Computed values

Q: What does r2SCAN give for AsSb in C2/m?
A: The Debye temperature derived from elastic moduli is 211.2 K.

Task: estimate the PET-OMat-S (machine-learned potential) result for Ga₄AlAsSb₄ in Imm2.
Answer: Debye temperature derived from elastic moduli 263.2 K

Task: estimate the PBEsol result for TiAl3-type Pd3In in I4/mmm.
Answer: Debye temperature derived from elastic moduli 287.5 K

Q: What does PBEsol give for Sc₃In₅ in Cmmm?
A: The Debye temperature derived from elastic moduli is 286.1 K.

Q: What does PBEsol give for AuGaGeSe₄ in I-4?
A: The Debye temperature derived from elastic moduli is 208.4 K.

Q: What does PBEsol give for Mg₂SSe in P3m1?
A: The Debye temperature derived from elastic moduli is 281.0 K.

Task: estimate the r2SCAN result for RbAlAsH in P6₃mc.
Answer: Debye temperature derived from elastic moduli 313.3 K

Q: What does GFN1-xTB (tight binding) give for Ga₂Al₃PAs₄ in Imm2?
A: The Debye temperature derived from elastic moduli is 322.9 K.

Task: estimate the r2SCAN result for Ti₅In₃ in Cmmm.
Answer: Debye temperature derived from elastic moduli 345.4 K

Q: What does r2SCAN give for GaAlPSb in Pmc2₁ (in the GaAlAsSb lattice)?
A: The Debye temperature derived from elastic moduli is 347.1 K.

Task: estimate the MACE-MPA-0 (machine-learned potential) result for AgFeBr₂I₂ in C2 (remark: doubtful: it relaxed to a cell whose proportions differ from the given one's by over 8%).
Answer: Debye temperature derived from elastic moduli 94.01 K

Q: What does PBEsol give for Cd₃AsCl₃ in Pm?
A: The Debye temperature derived from elastic moduli is 135.2 K.

Task: estimate the r2SCAN result for VPtGe in P2₁/m.
Answer: Debye temperature derived from elastic moduli 344.2 K

Task: estimate the r2SCAN result for La₂PtCuAl₄ in Amm2.
Answer: Debye temperature derived from elastic moduli 317.5 K

Task: estimate the PBEsol result for YIrIn in C2/m.
Answer: Debye temperature derived from elastic moduli 211.6 K

Q: What does r2SCAN give for Mg₃Al₂Se₆ in R3?
A: The Debye temperature derived from elastic moduli is 252.8 K.

Q: What does r2SCAN give for RuSbP in Pmn2₁?
A: The Debye temperature derived from elastic moduli is 469.5 K.

Q: What does PBEsol give for wurtzite ZnTe in P63mc?
A: The Debye temperature derived from elastic moduli is 222.8 K.
In the lab, ZnTe (F-43m) shows a Debye temperature of 225 K (from low-temperature elastic constants, on a single crystal).

Task: estimate the HSE06 result for Zr₂InTe₄ in P2/m.
Answer: Debye temperature derived from elastic moduli 179.4 K

Task: estimate the HSE06 result for Ga₃Al₃P₄Sb₂ in P3m1.
Answer: Debye temperature derived from elastic moduli 389.6 K

Task: estimate the PBEsol result for MgCd₃Zn₂S₆ in P3m1 (in the MgCd₃Zn₂Se₆ lattice).
Answer: Debye temperature derived from elastic moduli 267.5 K

Q: What does HISS+SOC give for Cd₂HfZrN₄ in P2/m?
A: The Debye temperature derived from elastic moduli is 429.0 K.

Q: What does r2SCAN give for Nb11W in Cmmm?
A: The Debye temperature derived from elastic moduli is 227.1 K.

Task: estimate the r2SCAN result for Ni2CuAl in P4/mmm.
Answer: Debye temperature derived from elastic moduli 508.7 K